Crystal	Space group	System	Theory	Remark	Result	expt.
IrTe2	C2/m	Al substituting for Ir, under +0.75% of biaxial strain in the (11-20) plane, 12.5% Al	PBE+D3(BJ)	-	density of states within about 0.4 eV of the Fermi level 0.521 states/eV per atom	-
trirutile iron(II) tantalate(100) surface	-	film thickness 7.2 Å	HSE06	-	ionization energy 6.72 eV	-
ordered In₀.₇₅Ga₀.₂₅P(11-20) surface	R3m	film thickness 6.1 Å	PBE+D3	-	theoretical smallest direct gap 0.807 eV	In0.75Ga0.25P (P63mc): band gap = 1.6 eV (nanostructure, 10 K, photoluminescence assigned to band-to-band emission)
TiNiGe2	Pmn21	(100) surface, 3.9 Å film	PBEsol	-	density of states within about 0.2 eV of the Fermi level 0.621 states/eV per atom	-
Be₂Pb₂AsP₃	R3m	-	r2SCAN	-	formation energy 0.01 eV per atom	-
ordered Hf₀.₆Ti₀.₄N	C2/m	-	PBE	-	elastic Debye temperature 574.6 K	-
InGaAl₂N₄	P-42m	neutral gallium vacancy (V_Ga), 32 atoms per supercell	AM05	-	net spin moment of the cell 3 μB; largest spin moment on one atom 0.521 μB	-
6R-tantalum disulfide	-	sulfur-site phosphorus (P_S) (site 4 of 4), site fraction 1/16	rVV10	-	density of states within about 0.4 eV of the Fermi level 0.531 states/eV per atom	-
ordered In₀.₈Ga₀.₂Sb(100) surface	Imm2	film thickness 9.1 Å	WC	-	ionization energy 4.47 eV	-
ordered Sb₂Se₀.₅Te₂.₅	C2/m	sheet, thickness 1 layer	HSEsol	-	electron affinity 4.37 eV	-
corundum-type vanadium sesquioxide(0001) surface	-	film thickness 4.8 Å	PBE	-	surface energy 1.42 J/m²	-
WSnSi2O8	I-4m2	-	PET-MAD-S 1.6 (machine-learned potential)	-	volume 10.6 Å³ per atom	-
monoclinic hafnium oxide	P2₁/c	neutral oxygen vacancy (V_O) (3-fold site), O-rich case, periodic cell with 24 atoms	r2SCAN	doubtful: it includes the strain energy of another functional's geometry	formation energy 7.03 eV	-
Sn2SeTe	R-3m	(11-20) surface, 4.3 Å film	HSE06	-	theoretical band gap 1.52 eV	-
face-centered cubic magnesium	-	neutral interstitial oxygen (Oᵢ), 27-atom simulation cell, with respect to the elemental phases	LAK	doubtful: it includes the strain energy of another functional's geometry	formation energy -4.17 eV	-
MoSeTe	P2₁/m	-	PBE+D3(BJ)	-	formation energy -0.44 eV per atom	-
MoCrS₄	P-6m2	-	PBE0	-	theoretical widest gap near the Fermi level 1.200 eV; theoretical gap between filled and empty levels 1.200 eV	-
CuPt-ordered Ga₀.₅Al₀.₅As	R3m	arsenic-site silicon (Si_As) (next to 1 Al and 3 Ga), site fraction 1/14	PBE	-	lattice constant a 4.056 Å; lattice constant c 20.02 Å; mean distance from the doped site to its 4 nearest neighbours 2.436 Å; change in volume per atom -0.066 %	-
Ta₄CN	P2₁/m	-	r2SCAN	-	formation energy -0.83 eV per atom	-
Bi₂AlFeO₆	R3	iron-site cadmium (Cd_Fe), site fraction 1/4	PBEsol	not the ground state	lattice constant a 5.515 Å; lattice constant c 13.57 Å; mean distance from the doped site to its 6 nearest neighbours 2.245 Å; change in volume per atom 1.631 %	-
orthorhombic platinum silicide	Pnma	-	r2SCAN	-	lattice constant a 5.617 Å; lattice constant b 3.613 Å; lattice constant c 5.943 Å	a = 5.595, b = 3.603, c = 5.932 Å (diffraction, on the paper's own axes)
sodium auride	Pm-3m	-	SCAN	-	volume 20.2 Å³ per atom	-
Pt₃S₂Se₄	P3m1	neutral platinum vacancy (V_Pt) (site 3 of 3), 36 atoms per supercell	LDA	-	density of states within about 0.4 eV of the Fermi level 0.363 states/eV per atom	-
diniobium carbide	Pnma	neutral niobium vacancy (V_Nb) (site 1 of 2), 24 atoms per supercell	PBE	-	density of states within about 0.4 eV of the Fermi level 0.560 states/eV per atom	-